Calculations on barringerite (Fe2P) with vdW-DF3-opt2 yield a formation energy of -0.48 eV per atom. As measured, Fe2P (P-62m) has a formation enthalpy of -160.25 kJ/mol, or -0.55363 eV/atom (298 K).

With PBE+D3, we obtain for tetragonal KN3 a formation energy of -0.21 eV per atom. When KN3 (I4/mcm) is measured, the formation enthalpy is -0.33 kcal/mol.

Calculations on InF3 (R-3c) with DFT-HSE06 yield a formation energy of -2.66 eV per atom. As measured, InF3 (R-3c) has a formation enthalpy of -1189.9 kJ/mol (298 K).

Calculations on Ba4Ge3S9Cl2 (P6_3) with DFT-r2SCAN yield a formation energy of -1.59 eV per atom.

With DFT-r2SCAN, we obtain for Re2C (P6_3/mmc) a formation energy of -0.09 eV per atom.

With OFR2, we obtain for cotunnite-type SrH2 (Pnma) a formation energy of -0.62 eV per atom. In the lab, it shows a formation enthalpy of -42.3 kcal/mol, or -0.611 eV/atom (distorted PbCl2 type).

Calculations on USi3 (Pm-3m) with BLYP yield a formation energy of -0.10 eV per atom. As measured, it has a formation enthalpy of -31.6 kcal/mol (298 K).

Calculations on paraelectric SbSI (Pnma) with OFR2 yield a formation energy of -0.34 eV per atom. Measurements on SbSI (phase not stated) find a formation enthalpy of -25.4 kcal/mol (vapour pressure measurement).

Calculations on antifluorite Na2S (Fm-3m) with HSEsol yield a formation energy of -1.18 eV per atom. Experiment gives it a formation enthalpy of -89.8 kcal/mol (291 K).

Calculations on rutile IrO2 with RPBE yield a formation energy of -0.62 eV per atom. In experiments on it, the formation enthalpy is -243 kJ/mol (298 K, Barin thermochemical tables).

Calculations on PrPt2 (Fd-3m) with MS2 yield a formation energy of -1.03 eV per atom.

With DFT-PBEsol, we obtain for PbCl2-type ThS2 a formation energy of -2.05 eV per atom. When ThS2 (Pnma) is measured, the formation enthalpy is -626.3 kJ/mol, or -2.164 eV/atom (298 K).

With DFT-r2SCAN, we obtain for rock-salt RbI a formation energy of -1.73 eV per atom. Experiment gives it a formation enthalpy of -330 kJ/mol (298 K, thermochemical table).

With r2SCAN+rVV10, we obtain for wurtz-kesterite Li2ZnSnSe4 a formation energy of -0.93 eV per atom.

Calculations on Th3N4 (R-3m) with r2SCAN0 yield a formation energy of -1.91 eV per atom. When it is measured, the formation enthalpy is -1315 kJ/mol, or -1.947 eV/atom (298 K).

Calculations on EuWO4 (I41/a) with revPBE yield a formation energy of -2.52 eV per atom.

Calculations on B2 CoAl (Pm-3m) with PBE0 yield a formation energy of -0.53 eV per atom. In experiments on CoAl (Pm-3m), the formation enthalpy is -26.4 kcal/mol (CsCl type).

With DFT-PBEsol, we obtain for PrLuSe3 (Cmcm) a formation energy of -1.87 eV per atom.

With revPBE, we obtain for cubic perovskite LiBaF3 a formation energy of -3.35 eV per atom.

With revPBE+D3, we obtain for BiTeI (P3m1) a formation energy of -0.34 eV per atom. Experiment gives BiTeI (P3m1) a formation enthalpy of -82.58 kJ/mol, or -0.2853 eV/atom (298 K, EMF data of Aliev and Babanly 2008).

With revPBE+D3, we obtain for Na6Si3OS8 (P2_1/c) a formation energy of -1.27 eV per atom.

Calculations on chalcopyrite ZnSnAs2 with revPBE+D3 yield a formation energy of -0.07 eV per atom. As measured, it has a formation enthalpy of -58.6 kJ/mol.

With DFT (LDA), we obtain for CuSiO3·H2O (R-3) a formation energy of -1.81 eV per atom. In the lab, CuSiO3·H2O (R-3) shows a formation enthalpy of -324.8 kcal/mol for CuSiO3(H2O) (dioptase).

Calculations on CsInCl3 (I4/m) with r2SCAN+D4 yield a formation energy of -1.77 eV per atom.

Calculations on zircon-type YbVO4 with BEEF-vdW yield a formation energy of -2.71 eV per atom.

Calculations on Th3Si2 (P4/mbm) with B3LYP yield a formation energy of -0.64 eV per atom. In the lab, it shows a formation enthalpy of -284.9 kJ/mol, or -0.5906 eV/atom (tetragonal, 298 K).

Calculations on Cr3Si (Pm-3n) with BEEF-vdW yield a formation energy of -0.32 eV per atom. Experimentally, it has a formation enthalpy of -33 kcal/mol (298 K).

Calculations on CrF2 (P2_1/c) with DFT-r2SCAN yield a formation energy of -2.70 eV per atom. When CrF2 (P21/c) is measured, the formation enthalpy is -778 kJ/mol, or -2.688 eV/atom (298 K).

With DFT-PBE, we obtain for rock-salt YN (Fm-3m) a formation energy of -1.70 eV per atom. In the lab, it shows a formation enthalpy of -71.5 kcal/mol (fcc, 298 K).

With revTPSS, we obtain for SmBiW2O9 (Pnma) a formation energy of -2.27 eV per atom.

Calculations on MnNi (P4/mmm) with PBE+D3 yield a formation energy of -0.16 eV per atom.

With optB88-vdW, we obtain for Ti2CS MAX phase a formation energy of -1.38 eV per atom.